Ge3Mo2O12 (C2/c) by r²SCAN+rVV10 -> volume 10.4 Å³ per atom
orthorhombic Y₂SrPO₂N₃ (Fmm2) by r2SCAN -> volume 12.5 Å³ per atom
tetragonal GaMg₂NaTe₄ (I4̄2m) by r²SCAN+rVV10 -> volume 33.4 Å³ per atom
β-Ca₃N₂ by r2SCAN -> volume 18.1 Å³ per atom
orthorhombic CuLaBaTe₃ (Pnma) by r2SCAN -> volume 34.0 Å³ per atom [experimental value: volume 32.60 Å³/atom (diffraction)]
CaPt3 (Pm-3m) by r2SCAN -> volume 16.8 Å³ per atom
monoclinic BiYO₄ (C2/c) by HSE06+D3 -> volume 12.7 Å³ per atom
rhombohedral Sb₂Po₃ (R3̄m) by r²SCAN+D4 -> volume 34.9 Å³ per atom
RhPtGe2 (Pmn21) by revTPSS -> volume 15.4 Å³ per atom
cubic Zn₃Sb₂O₃F₆ (I4̄3m) by HSE06 -> volume 20.5 Å³ per atom
Ir5Si4 (P-1) by r2SCAN -> volume 14.6 Å³ per atom
Y7Ni8TiOF39 (P2) by r²SCAN+U -> volume 14.0 Å³ per atom